DFT results

Crystal, Symmetry, Case, experiment, Method, Remark, Result
Ta6VCr2Co3, Immm, -, -, optB86b-vdW, doubtful: it includes the strain energy of another functional's geometry, energy of mixing from Ta2CrCo and Ta2VCo in the Fm-3m structure -0.906 meV/atom
Er3InC, Pm-3m, on the lattice of Er3InO, -, PBEsol, -, calculated band gap 0.00 eV
tetragonal calcium iridium indium nitride (Ca₂IrInN), P4/mmm, -, -, PBEsol, -, energy of formation -0.60 eV/atom
orthorhombic intermetallic MgCdInBi, Pmmm, -2.4% uniaxial strain along [001], -, r²SCAN, -, lowest optical phonon at the zone centre (negative if imaginary) -32.88 cm⁻¹
α-bismuth trioxide, P2₁/c, at 10 GPa, "Bi2O3 (β, tetragonal, P-421c) at ambient pressure: band gap = 2.58 eV", DD-RSH-CAM, -, calculated smallest direct gap 3.615 eV
trigonal hafnium zirconium sulfide (HfZrS₄), P3̄m1, +1.5% biaxial strain in the (0001) plane, -, MACE-MPA-0+D3(BJ) (machine-learned potential), -, "energy relative to the unstrained cell 5.358 meV/atom; mean in-plane stress, positive in tension 2.529 GPa"
trigonal rubidium lithium cadmium fluoride (RbLiCdF₆), P312, -, -, PET-MAD-S 1.6 (machine-learned potential), -, elastic constant C44 13.43 GPa; Poisson's ratio (Hill average) 0.302; longitudinal speed of sound in a polycrystal 3.417 km/s; transverse speed of sound in a polycrystal 1.820 km/s; elastic Debye temperature 235.0 K
monoclinic Cs₂Ga₂As₂O, C2/m, -, -, HSE06, -, lattice constant a 12.31 Å; lattice constant b 4.123 Å; lattice constant c 8.597 Å; density 5.024 g/cm³; mean distance to the nearest neighbour 2.453 Å; β of the conventional cell 120.1 °
cubic Mg₂GeSe₄, Fd3̄m, -, -, SevenNet-0+D3(BJ) (machine-learned potential), -, energy of formation -0.77 eV/atom
monoclinic hafnium zirconate, P2₁/c, -, -, PBEsol, -, volume 12.5 Å³/atom
trigonal GaAl₃As₃Sb, P3m1, -2.4% biaxial strain in the (0001) plane, -, PBEsol, without LO-TO splitting, top optical phonon 384 cm-1
rhombohedral magnesium zinc oxide (MgZnO₂), R3m, "+2% biaxial strain in the (0001) plane, other dimensions held", -, LDA, -, "energy relative to the unstrained cell 8.217 meV/atom; mean in-plane stress, positive in tension 6.479 GPa"
tetragonal KZC, I4/mmm, -, K2ZnCl4 (Pna21): volume = 29.54 Å³/atom (diffraction), r2SCAN+D3(BJ)-ATM, -, volume 26.1 Å³/atom
tetragonal CuTl₃P₂Te₂, P4̄m2, -, -, r²SCAN, -, lowest optical phonon at the zone centre (negative if imaginary) 31.86 cm⁻¹
trigonal mercury lead sulfide (HgPbS), P3m1, on the lattice of HgSnS, -, PBEsol, -, density of states within about 0.2 eV of the Fermi level 0.172 states/eV per atom; mean Fermi velocity 6.822 10⁵ m/s
tetragonal intermetallic V₂Ru₃Zn, P4/mmm, -, -, r²SCAN, -, density of states within about 0.2 eV of the Fermi level 0.625 states/eV per atom
tetragonal intermetallic W₂TaAl, P4₂/mmc, -, -, EAM (force field), -, bulk modulus 237 GPa
monoclinic Zn₄S₂SeTe, Pm, +1.6% uniaxial strain along [100], -, PET-MAD-S 1.6+D3(BJ) (machine-learned potential), -, "energy relative to the unstrained cell 1.890 meV/atom; uniaxial stress, positive in tension 1.723 GPa"
rhombohedral calcium indium tin oxide (CaIn₂SnO₆), R3, at 12 GPa, -, HISS, without LO-TO splitting, top optical phonon 716 cm-1
rhombohedral Ga₅N₂As₃, R3m, -, -, r2SCAN-L, -, density of states within about 0.2 eV of the Fermi level 0.098 states/eV per atom
TiTaSb, I4/mmm, -, -, rev-vdW-DF2, -, volume 19.7 Å³/atom
hexagonal intermetallic Be₂Nb, P6/mmm, -, -, PBEsol+DMFT, -, largest lasting moment of a d shell in the paramagnet 0.127 μB; largest instantaneous moment of a d shell 1.768 μB; mass enhancement of the quasiparticles 1.106
Ti6PdPt, Pm-3, -, -, PBEsol, without LO-TO splitting, top optical phonon 300 cm-1
orthorhombic silver(I) dicyanamide, Pnma, -1% uniaxial strain along [001], unstrained AgC2N3 (Pnma): volume = 14.53 Å³/atom (diffraction), PBEsol, -, volume 15.3 Å³/atom